First-principles data

## trigonal Cu2NaSb2Sr (P-3m1, #164)
r²SCAN results
phonon-limited electrical resistivity at 300 K in the lowest-resistivity direction: 9.97 μΩ-cm
ratio of the resistivity along the least conductive direction to that along the most conductive: 148.69
phonon contribution to the resistivity at 77 K (Ziman formula, r2SCAN meta-GGA): 2.62 μΩ-cm
phonon-limited (1/ρ)(dρ/dT) at T = 300 K from r2SCAN: 0.356 % per K
r2SCAN Drude scattering time τ at 300 K: 24.2 fs
r2SCAN plasma frequency: 3.68 eV

## orthorhombic NiSi2Yb (Cmcm, #63)
r²SCAN results
phonon-limited electrical resistivity at 300 K in the lowest-resistivity direction: 16.45 μΩ-cm
ratio of the resistivity along the least conductive direction to that along the most conductive: 2.16
phonon contribution to the resistivity at 77 K (Ziman formula, r2SCAN meta-GGA): 3.11 μΩ-cm
phonon-limited (1/ρ)(dρ/dT) at T = 300 K from r2SCAN: 0.376 % per K
r2SCAN Drude scattering time τ at 300 K: 12.6 fs
r2SCAN plasma frequency: 4.26 eV

## La2Ni2Te (R-3m)
r²SCAN results
phonon-limited electrical resistivity at 300 K in the lowest-resistivity direction: 79.30 μΩ-cm
ratio of the resistivity along the least conductive direction to that along the most conductive: 1.06
phonon contribution to the resistivity at 77 K (Ziman formula, r2SCAN meta-GGA): 16.80 μΩ-cm
phonon-limited (1/ρ)(dρ/dT) at T = 300 K from r2SCAN: 0.346 % per K
r2SCAN Drude scattering time τ at 300 K: 8.6 fs
r2SCAN plasma frequency: 2.63 eV

## orthorhombic Cd3Pt2Rb (Cmcm, #63)
r²SCAN results
phonon-limited electrical resistivity at 300 K in the lowest-resistivity direction: 31.36 μΩ-cm
ratio of the resistivity along the least conductive direction to that along the most conductive: 2.31
phonon contribution to the resistivity at 77 K (Ziman formula, r2SCAN meta-GGA): 9.38 μΩ-cm
phonon-limited (1/ρ)(dρ/dT) at T = 300 K from r2SCAN: 0.340 % per K
r2SCAN Drude scattering time τ at 300 K: 12.5 fs
r2SCAN plasma frequency: 3.09 eV

## tetragonal SSiTi (P4/nmm, #129), spin-orbit: if heavy
r²SCAN results
phonon-limited electrical resistivity at 300 K in the lowest-resistivity direction: 20.62 μΩ-cm
ratio of the resistivity along the least conductive direction to that along the most conductive: 6.90
phonon-limited resistivity at 77 K from the Ziman formula (r2SCAN, including any spin-orbit correction): 1.77 μΩ-cm
d ln ρe-ph/dT at T = 300 K (r2SCAN, SOC-corrected where applicable): 0.424 % per K
Drude relaxation time at 300 K (r2SCAN, with any spin-orbit correction): 32.7 fs
unscreened plasma frequency (r2SCAN, spin-orbit corrected where applicable): 2.28 eV

## tetragonal Al3Cu4Ga6Ni2 (P4/mmm, #123), spin-orbit: if heavy
r²SCAN results
phonon-limited electrical resistivity at 300 K in the lowest-resistivity direction: 9.44 μΩ-cm
ratio of the resistivity along the least conductive direction to that along the most conductive: 2.52
phonon-limited resistivity at 77 K from the Ziman formula (r2SCAN, including any spin-orbit correction): 2.05 μΩ-cm
d ln ρe-ph/dT at T = 300 K (r2SCAN, SOC-corrected where applicable): 0.358 % per K
Drude relaxation time at 300 K (r2SCAN, with any spin-orbit correction): 10.4 fs
unscreened plasma frequency (r2SCAN, spin-orbit corrected where applicable): 6.32 eV

## orthorhombic Be2Ge2Zr3 (Immm, #71)
PBEsol results
phonon-limited electrical resistivity at 300 K in the lowest-resistivity direction: 13.23 μΩ-cm
ratio of the resistivity along the least conductive direction to that along the most conductive: 2.62
phonon contribution to the electrical resistivity at 77 K (Ziman formula): 2.29 μΩ-cm
temperature coefficient of resistivity (TCR) due to electron-phonon scattering at 300 K: 0.399 % per K
Drude scattering time τ at 300 K: 18.9 fs
plasma frequency (PBEsol): 3.57 eV

## tetragonal CuNSc2 (P4/nmm, #129), spin-orbit: if heavy
r²SCAN results
phonon-limited electrical resistivity at 300 K in the lowest-resistivity direction: 14.67 μΩ-cm
ratio of the resistivity along the least conductive direction to that along the most conductive: 30.56
phonon-limited resistivity at 77 K from the Ziman formula (r2SCAN, including any spin-orbit correction): 1.85 μΩ-cm
d ln ρe-ph/dT at T = 300 K (r2SCAN, SOC-corrected where applicable): 0.438 % per K
Drude relaxation time at 300 K (r2SCAN, with any spin-orbit correction): 19.1 fs
unscreened plasma frequency (r2SCAN, spin-orbit corrected where applicable): 3.44 eV

## trigonal Ge2N10Sc3Ti4 (P-3m1, #164)
PBEsol results
phonon-limited electrical resistivity at 300 K in the lowest-resistivity direction: 23.54 μΩ-cm
ratio of the resistivity along the least conductive direction to that along the most conductive: 210.68
phonon contribution to the electrical resistivity at 77 K (Ziman formula): 1.76 μΩ-cm
temperature coefficient of resistivity (TCR) due to electron-phonon scattering at 300 K: 0.490 % per K
Drude scattering time τ at 300 K: 10.7 fs
plasma frequency (PBEsol): 3.61 eV

## hexagonal PdPtSi (P-62m, #189)
PBEsol results
phonon-limited electrical resistivity at 300 K in the lowest-resistivity direction: 16.83 μΩ-cm
ratio of the resistivity along the least conductive direction to that along the most conductive: 1.41
phonon contribution to the electrical resistivity at 77 K (Ziman formula): 4.02 μΩ-cm
temperature coefficient of resistivity (TCR) due to electron-phonon scattering at 300 K: 0.357 % per K
Drude scattering time τ at 300 K: 17.1 fs
plasma frequency (PBEsol): 3.71 eV

## rhombohedral Cs2LaS2 (R-3m, #166), spin-orbit: if heavy
r²SCAN results
phonon-limited electrical resistivity at 300 K in the lowest-resistivity direction: 31.76 μΩ-cm
ratio of the resistivity along the least conductive direction to that along the most conductive: 27.87
phonon-limited resistivity at 77 K from the Ziman formula (r2SCAN, including any spin-orbit correction): 8.45 μΩ-cm
d ln ρe-ph/dT at T = 300 K (r2SCAN, SOC-corrected where applicable): 0.355 % per K
Drude relaxation time at 300 K (r2SCAN, with any spin-orbit correction): 32.9 fs
unscreened plasma frequency (r2SCAN, spin-orbit corrected where applicable): 1.78 eV

## orthorhombic Al4B2Mo2Ru (Pmmn, #59)
PBEsol results
phonon-limited electrical resistivity at 300 K in the lowest-resistivity direction: 20.16 μΩ-cm
ratio of the resistivity along the least conductive direction to that along the most conductive: 20.47
phonon contribution to the electrical resistivity at 77 K (Ziman formula): 3.34 μΩ-cm
temperature coefficient of resistivity (TCR) due to electron-phonon scattering at 300 K: 0.429 % per K
Drude scattering time τ at 300 K: 25.9 fs
plasma frequency (PBEsol): 2.26 eV

## tetragonal Ag2CTi (I4/mmm, #139)
r²SCAN results
phonon-limited electrical resistivity at 300 K in the lowest-resistivity direction: 8.11 μΩ-cm
ratio of the resistivity along the least conductive direction to that along the most conductive: 5.64
phonon contribution to the resistivity at 77 K (Ziman formula, r2SCAN meta-GGA): 1.77 μΩ-cm
phonon-limited (1/ρ)(dρ/dT) at T = 300 K from r2SCAN: 0.394 % per K
r2SCAN Drude scattering time τ at 300 K: 22.2 fs
r2SCAN plasma frequency: 4.44 eV

## trigonal C3TiV2 (P-3m1, #164)
PBEsol results
phonon-limited electrical resistivity at 300 K in the lowest-resistivity direction: 36.08 μΩ-cm
ratio of the resistivity along the least conductive direction to that along the most conductive: 1.01
phonon contribution to the electrical resistivity at 77 K (Ziman formula): 2.46 μΩ-cm
temperature coefficient of resistivity (TCR) due to electron-phonon scattering at 300 K: 0.449 % per K
Drude scattering time τ at 300 K: 6.6 fs
plasma frequency (PBEsol): 4.53 eV

## tetragonal CaGaN (P4/nmm, #129)
r²SCAN results
phonon-limited electrical resistivity at 300 K in the lowest-resistivity direction: 9.93 μΩ-cm
ratio of the resistivity along the least conductive direction to that along the most conductive: 8.90
phonon contribution to the resistivity at 77 K (Ziman formula, r2SCAN meta-GGA): 2.31 μΩ-cm
phonon-limited (1/ρ)(dρ/dT) at T = 300 K from r2SCAN: 0.377 % per K
r2SCAN Drude scattering time τ at 300 K: 19.5 fs
r2SCAN plasma frequency: 4.22 eV

## rhombohedral Pt2Se2Te (R-3m, #166), spin-orbit: if heavy
the Boltzmann equation for a metal (on r2SCAN's electron-phonon coupling, with PBEsol's spin-orbit correction) results
phonon-limited electrical resistivity at 300 K in the lowest-resistivity direction: 37.87 μΩ-cm
ratio of the resistivity along the least conductive direction to that along the most conductive: 40.18
Drude relaxation time at 300 K (r2SCAN, with any spin-orbit correction): 15.7 fs
electrical resistivity of a square nanowire 8 nm wide at 300 K (r2SCAN, with any SOC correction): 54.1 μΩ-cm

## monoclinic NRhRuY4Zr (C2, #5)
PBEsol results
phonon-limited electrical resistivity at 300 K in the lowest-resistivity direction: 125.63 μΩ-cm
ratio of the resistivity along the least conductive direction to that along the most conductive: 2.16
phonon contribution to the electrical resistivity at 77 K (Ziman formula): 28.81 μΩ-cm
temperature coefficient of resistivity (TCR) due to electron-phonon scattering at 300 K: 0.358 % per K
Drude scattering time τ at 300 K: 8.9 fs
plasma frequency (PBEsol): 1.83 eV

## orthorhombic AgAs2CsGePt9 (Amm2, #38)
r²SCAN results
phonon-limited electrical resistivity at 300 K in the lowest-resistivity direction: 20.08 μΩ-cm
ratio of the resistivity along the least conductive direction to that along the most conductive: 22.01
phonon contribution to the resistivity at 77 K (Ziman formula, r2SCAN meta-GGA): 6.44 μΩ-cm
phonon-limited (1/ρ)(dρ/dT) at T = 300 K from r2SCAN: 0.346 % per K
r2SCAN Drude scattering time τ at 300 K: 13.9 fs
r2SCAN plasma frequency: 3.35 eV

## cubic Co2Li (Fd-3m, #227)
PBEsol results
phonon-limited electrical resistivity at 300 K in the lowest-resistivity direction: 16.47 μΩ-cm
mean current spin polarization ⟨P⟩ (e-ph scattering only): 17 %
magnitude of the mean phonon-limited current spin polarization: 17 %
phonon-limited current spin polarization P, maximized over direction: 17 %

## tetragonal Co4CuNi3 (I4/mmm, #139)
PBEsol results
phonon-limited electrical resistivity at 300 K in the lowest-resistivity direction: 2.30 μΩ-cm
mean current spin polarization ⟨P⟩ (e-ph scattering only): 89 %
magnitude of the mean phonon-limited current spin polarization: 89 %
phonon-limited current spin polarization P, maximized over direction: 89 %

## rhombohedral NZr (R-3m, #166)
r²SCAN results
phonon-limited electrical resistivity at 300 K in the lowest-resistivity direction: 17.61 μΩ-cm
ratio of the resistivity along the least conductive direction to that along the most conductive: 2.99
phonon contribution to the resistivity at 77 K (Ziman formula, r2SCAN meta-GGA): 2.51 μΩ-cm
phonon-limited (1/ρ)(dρ/dT) at T = 300 K from r2SCAN: 0.440 % per K
r2SCAN Drude scattering time τ at 300 K: 7.1 fs
r2SCAN plasma frequency: 4.65 eV
experiment: NZr (Fm-3m): plasma energy = 7.35 eV (film, 295 K, Drude-Lorentz fit to published optical spectra)

## cubic Cr4NiTe4 (P-43m, #215)
PBEsol results
phonon-limited electrical resistivity at 300 K in the lowest-resistivity direction: 35.14 μΩ-cm
mean current spin polarization ⟨P⟩ (e-ph scattering only): 34 %
magnitude of the mean phonon-limited current spin polarization: 34 %
phonon-limited current spin polarization P, maximized over direction: 34 %

## hexagonal BeScSi (P63/mmc, #194)
PBEsol results
phonon-limited electrical resistivity at 300 K in the lowest-resistivity direction: 15.86 μΩ-cm
ratio of the resistivity along the least conductive direction to that along the most conductive: 1.12
phonon contribution to the electrical resistivity at 77 K (Ziman formula): 1.18 μΩ-cm
temperature coefficient of resistivity (TCR) due to electron-phonon scattering at 300 K: 0.429 % per K
Drude scattering time τ at 300 K: 13.2 fs
plasma frequency (PBEsol): 4.75 eV

## hexagonal InNi3Sn2 (P6/mmm, #191)
r²SCAN results
phonon-limited electrical resistivity at 300 K in the lowest-resistivity direction: 3.90 μΩ-cm
ratio of the resistivity along the least conductive direction to that along the most conductive: 4.87
phonon contribution to the resistivity at 77 K (Ziman formula, r2SCAN meta-GGA): 1.29 μΩ-cm
phonon-limited (1/ρ)(dρ/dT) at T = 300 K from r2SCAN: 0.361 % per K
r2SCAN Drude scattering time τ at 300 K: 28.8 fs
r2SCAN plasma frequency: 4.52 eV